Calculated properties

Ti3AlSi2 [P63/mmc]
functional: DFT-PBE
ΔEf: -0.29 eV per atom

GeWO5 [I4mm, No. 107]
functional: DFT-r2SCAN
ΔEf: -1.85 eV per atom

SnSiC2 [P3m1, No. 156]
functional: SevenNet-l3i5 (machine-learned potential)
ΔEf: 0.40 eV per atom

SnWSe5 [I4mm, No. 107]
functional: DFT-PBE
ΔEf: 0.08 eV per atom

In8P7As [Cm, No. 8]
functional: DFT-r2SCAN
ΔEf: -0.37 eV per atom

ZrHf3O8 [Immm, No. 71]
functional: DFT-r2SCAN
ΔEf: -3.85 eV per atom

Pt2GeSi [Pmma, No. 51]
functional: DFT-r2SCAN
remark: doubtful: it includes the strain energy of another functional's geometry
ΔEf: -0.47 eV per atom

ScGe2SbTe5 [P3m1, No. 156]
functional: DFT-PBE
remark: doubtful: it includes the strain energy of another functional's geometry
ΔEf: -0.40 eV per atom

Li3Te4NbO12 [P1, No. 1]
functional: DFT-PBEsol
remark: doubtful: it includes the strain energy of another functional's geometry
ΔEf: -1.61 eV per atom

Mg3Cd3Zn2O8 [Pmm2, No. 25]
functional: LAK
remark: doubtful: it includes the strain energy of another functional's geometry
ΔEf: -1.99 eV per atom

HfTi5Si6 [Pmmm, No. 47]
functional: PET-MAD-S 1.6 (machine-learned potential)
ΔEf: -0.50 eV per atom

Ga4P2AsSb [Pmm2, No. 25]
functional: SCAN
remark: doubtful: it includes the strain energy of another functional's geometry
ΔEf: -0.31 eV per atom

WMo3N4 [P3m1, No. 156], P3m1 order with 6% unlike pairs
functional: DFT-PBEsol
remark: doubtful: it includes the strain energy of another functional's geometry
ΔEf: -0.58 eV per atom

ScCl2 [Fm-3m]
functional: rev-vdW-DF2
ΔEf: -1.81 eV per atom

Sn2Ge3SiN8 [Pm, No. 6]
functional: AM05
remark: doubtful: it includes the strain energy of another functional's geometry
ΔEf: -0.06 eV per atom

AuPb4 [Ccce, No. 68], started as Aea2
functional: SevenNet-l3i5 (machine-learned potential)
ΔEf: -0.06 eV per atom

MnFeV2O6 [R3, No. 146]
functional: PBE+U
ΔEf: -2.16 eV per atom

NaAg2PS4 [P-42c, No. 112]
functional: DFT-r2SCAN
remark: doubtful: it includes the strain energy of another functional's geometry
ΔEf: -0.46 eV per atom

yttrium orthotantalate (YTaO4) [P-4m2, No. 115]
functional: DFT (LDA)
ΔEf: -3.47 eV per atom
expt.: YTaO4 (M' monoclinic, P2/c): formation enthalpy -2067 kJ/mol, or -3.571 eV/atom (powder, 298 K, oxide melt solution calorimetry with literature oxide enthalpies)

Pb2TiSnO6 [R3m]
functional: DFT-r2SCAN
remark: doubtful: it includes the strain energy of another functional's geometry
ΔEf: -2.12 eV per atom

Ta4AlGeC2 [P-6m2, No. 187]
functional: DFT (LDA)
ΔEf: -0.57 eV per atom

Sn4S7Se [Pm]
functional: DFT (LDA)
ΔEf: -0.59 eV per atom

CoZnVGe2 [Pmma]
functional: DFT-PBE
ΔEf: -0.10 eV per atom

Sr2TiSnO6 [P4/mbm, No. 127]
functional: SCAN
remark: doubtful: it includes the strain energy of another functional's geometry
ΔEf: -3.02 eV per atom

TiPtS2Se2 [C2/m, No. 12]
functional: r2SCAN+rVV10
remark: doubtful: it includes the strain energy of another functional's geometry
ΔEf: -0.88 eV per atom

HfSnSe4 [P2/m, No. 10]
functional: DFT-PBEsol
remark: doubtful: it includes the strain energy of another functional's geometry
ΔEf: -0.83 eV per atom

KLaAu4O8 [I-4, No. 82]
functional: MACE-MPA-0+D3(BJ) (machine-learned potential)
ΔEf: -1.13 eV per atom

InAl2N3 [P3m1, No. 156]
functional: MACE-MPA-0+D3(BJ) (machine-learned potential)
ΔEf: -0.96 eV per atom

Cu2MnF4 [P4_122, No. 91]
functional: PBE+U
ΔEf: -1.89 eV per atom

CdZn3O4 [Cm], P1 order with 46% unlike pairs
functional: DFT-PBE
remark: doubtful: it includes the strain energy of another functional's geometry
ΔEf: -1.29 eV per atom

W2MoSi6 [Fmmm]
functional: LAK
remark: doubtful: it includes the strain energy of another functional's geometry
ΔEf: -0.27 eV per atom

ZnCdPbO3 [P4mm, No. 99]
functional: DFT (LDA)
remark: doubtful: it includes the strain energy of another functional's geometry
ΔEf: -1.02 eV per atom